Hf2TiVO8 (Pmmm, No. 47) by MS-B86bl -> highest spin moment of any atom 1.030 Bohr magnetons
LiTiSi2O6 pyroxene by HSEsol -> highest spin moment of any atom 0.746 Bohr magnetons
RbC (Pnma, No. 62), neutral vacant C site (5-fold site), 32-atom cell by PBEsol (remark: doubtful: two programs disagree under PBEsol) -> highest spin moment of any atom 1.517 Bohr magnetons
NiTeO4(110) (Imma, No. 74), 4.3 Å film by HISS (remark: not the ground state) -> highest spin moment of any atom 1.743 Bohr magnetons
Ba2CaMnO6 (Fm-3m, No. 225) by HSEsol -> highest spin moment of any atom 2.310 Bohr magnetons
Mg2CuAs2O8 (P-1, No. 2) by PBEsol+U+D3(BJ) -> highest spin moment of any atom 0.669 Bohr magnetons
beta-GaSe (P63/mmc), Co substituting for Se, 1 in 16 by optPBE-vdW -> highest spin moment of any atom 1.262 Bohr magnetons
Gd12AsO17 (P31m, No. 157) by MS1 -> highest spin moment of any atom 6.828 Bohr magnetons
LaY2IrO7 (Cmcm, No. 63) by HSE06 -> highest spin moment of any atom 1.072 Bohr magnetons
Ga3Al2N4P (Cm, No. 8), neutral vacant Ga site (site 3 of 3), 30-atom cell by r2SCAN (remark: doubtful: the result may have an error that comes from the set-up or the analysis) -> highest spin moment of any atom 0.136 Bohr magnetons
cubic CuRh2O4 by r2SCAN -> highest spin moment of any atom 0.370 Bohr magnetons; vs experiment: CuRh2O4 (tetragonally distorted spinel, I41/amd): ordered moment 0.56 μB (powder, for Cu, 4 K, neutron scattering)
Cu6MnO8 (I4/mmm, No. 139), Li incorporated on the Cu sublattice, 1 in 12 by r2SCAN+rVV10 (remark: doubtful: the result may have an error that comes from the set-up or the analysis) -> highest spin moment of any atom 3.486 Bohr magnetons